compound; symmetry; case; functional; remark; result; expt.
bismuth(III) selenide; P2₁/m; -4.5% biaxial strain in the (100) plane, other dimensions held; r²SCAN; doubtful; "average high-frequency dielectric constant 14.44; directionally averaged long-wavelength refractive index 3.800"; unstrained Bi2Se3 (R-3m): electronic permittivity 29 (in the basal plane)
CrB-type YSi; Cmcm; -; r²SCAN; without LO-TO splitting; ω_max(Γ) 337 cm-1; -
YZrCu₂; Fm-3m; -; GGA-PBEsol; -; "mean density of states in a window of roughly ±0.2 eV centred on EF 1.207 states/eV per atom; average electron speed at the Fermi level 2.708 10⁵ m/s; spin polarisation near the Fermi level 19.00 %; GH 29.22 GPa; aggregate Young's modulus Y (VRH) 79.83 GPa; elastic modulus C11 128.2 GPa"; -
ordered Ga₀.₅Al₀.₅N; R-3m; +0.75% uniaxial strain along [0001]; SCAN+rVV10; -; volume 8.8 A^3/atom; -
trirutile-type nickel tantalate; -; -; r²SCAN; -; "lattice parameter a 4.728 Å; length of lattice vector c 9.084 Å; D_calc 8.450 g/cm3; mean NN distance 1.987 Å; average distance from O to its 3 nearest neighbors 2.015 Å"; a = 4.7, c = 9.1 Å (trirutile)
ZrSSe; P2₁/m; +1.5% biaxial strain in the (100) plane; HSE06+D3; -; "maximum distance from Se to its first-shell neighbors 2.703 Å; strain along the (100) plane normal -0.644 %"; -
ScIn₃O₆; P-6m2; -; SCAN+rVV10; -; volume 13.1 A^3/atom; -
Lu₃TaO₇; C222₁; -; PET-OMAD-S (machine-learned potential); -; volume 12.9 A^3/atom; -
ordered TiPtCuIn₀.₅Al₀.₅; P-4m2; -; GGA-PBEsol; without LO-TO splitting; ω_max(Γ) 311 cm-1; -
CuAl2-type diiron boride; -; -; GGA-PBEsol; -; magnetic moment per atom 1.09 μB/atom; saturation moment per atom 1.27 μB (CuAl2 type)
chalcopyrite cadmium tin phosphide; I-42d; -; HSE; without LO-TO splitting; ω_max(Γ) 353 cm-1; -
YLaRu₂Sn₂; P4mm; on the lattice of CaLaRu2Sn2; r²SCAN; -; "mean density of states in a window of roughly ±0.2 eV centred on EF 0.652 states/eV per atom; direction-averaged ωp 2.692 eV; bare in-plane plasma frequency ωp,ab 2.866 eV; Drude plasma energy ħω_p along the c axis 2.307 eV; product of resistivity and electron mean free path, averaged over directions 22.64 10⁻¹⁶ Ω m²; ρλ perpendicular to the c-axis 19.40 10⁻¹⁶ Ω m²"; -
SrPdP; I4₁md; -; LDA; -; enthalpy of formation -1.06 eV/atom; -
La₂ScInO₆; R-3; -; LDA+U; -; calculated VBM–CBM gap 4.31 eV; -
Cs₂TeF₄Cl₂; I4/mmm; -; GGA-PBEsol; -; static dielectric constant ε0 6.4; -
BaSrHf2O6; R3; +2.25% shear strain between [0001] and [11-20]; GGA-PBEsol; -; "wavenumber of the lowest-lying optical phonon at the Brillouin zone centre (negative if imaginary) 101.8 cm-1; average high-frequency dielectric constant 4.062; directionally averaged long-wavelength refractive index 2.015"; -
black P; Cmce; -2.25% uniaxial strain along [100]; r²SCAN+D3(BJ); -; calculated VBM–CBM gap 0.00 eV; unstrained P (black phosphorus, Cmce): band gap 0.3 eV (direct)
ScMn5; F-43m; -; r²SCAN-L; "not the ground state; doubtful"; volume 16.6 A^3/atom; -
CaCuAgSi₂; I-4m2; -; GGA-PBEsol; -; incompressibility 96 GPa; -
platinum diselenide; Fd-3m; -; r²SCAN; doubtful; "orientation-averaged phonon thermal conductivity at 300 K 24.42 W/(m K); isotropic average of the lattice thermal conductivity tensor at 300 K in the absence of isotopic disorder 25.24 W/(m K)"; PtSe2 (P-3m1): thermal conductivity 39.3 W/(m K) (in the basal plane, 119 nm thick flake, from Eg mode, optothermal Raman)
La₄Pd₃O₈; I4/mmm; +1.6% biaxial strain in the (001) plane; r²SCAN; -; volume 15.0 A^3/atom; -
Ba₂HgAsSb; P2₁/m; -; PET-OMAD-S (machine-learned potential); -; "GH 16.22 GPa; aggregate Young's modulus Y (VRH) 41.04 GPa; Hill-averaged Poisson ratio 0.265; longitudinal wave speed cL in a polycrystal 2.846 km/s; polycrystalline transverse sound velocity 1.610 km/s; elastic Debye temperature θD 161.9 K"; -
Ag2InAlTe4; I-4; -; GGA-PBEsol; -; volume 31.4 A^3/atom; -
ZrSi₂C₃; Imm2; +1.5% uniaxial strain along [010]; r²SCAN; -; volume 12.2 A^3/atom; -
VNbRh6; P4/mmm; -; PET-MAD-S 1.6 (machine-learned potential); -; wavenumber of the lowest-lying optical phonon at the Brillouin zone centre (negative if imaginary) 114.5 cm-1; -
Ti4TaV3Mn2; Amm2; +3% uniaxial strain along [100], other dimensions held; GGA-PBEsol; -; wavenumber of the lowest-lying optical phonon at the Brillouin zone centre (negative if imaginary) 63.32 cm-1; -
AlNiP; P4/nmm; -; OFR2; -; mean density of states in a window of roughly ±0.2 eV centred on EF 0.125 states/eV per atom; -
YSc₂GaN; P4/mmm; -; vdW-DF2; doubtful: it includes the strain energy of another functional's geometry; enthalpy of formation -1.04 eV/atom; -
Cd2Hg2STe3; P3m1; -; r²SCAN; without LO-TO splitting; ω_max(Γ) 261 cm-1; -
lanthanum niobate; Cmc2₁; -; HSE; -; calculated VBM–CBM gap 4.52 eV; LaNbO4 (C2/c): optical gap 4.35 eV (from a fit that allows for excitons, at an unstated temperature, by diffuse reflectance, on a powder)
Ba₂SnTe₃; C2/m; -; GGA-PBEsol; -; "average high-frequency dielectric constant 9.486; directionally averaged long-wavelength refractive index 3.080"; -
K2YO6I; Fm-3m; +3% biaxial strain in the (001) plane; rVV10; -; "energy difference ΔE with respect to the unstrained lattice 20.55 meV per atom; average in-plane stress (σxx + σyy)/2 (tensile > 0) 7.033 GPa"; -